| formula | symmetry | method | volume [Å³ per atom] | experiment |
|---|---|---|---|---|
| Sr2Pd2Bi3 | Cmcm | r2SCAN+rVV10 | 27.5 | - |
| HoPdSn | No. 189 | DFT-r2SCAN | 21.4 | HoPdSn (Pnma): volume 21.37 Å³/atom (diffraction) |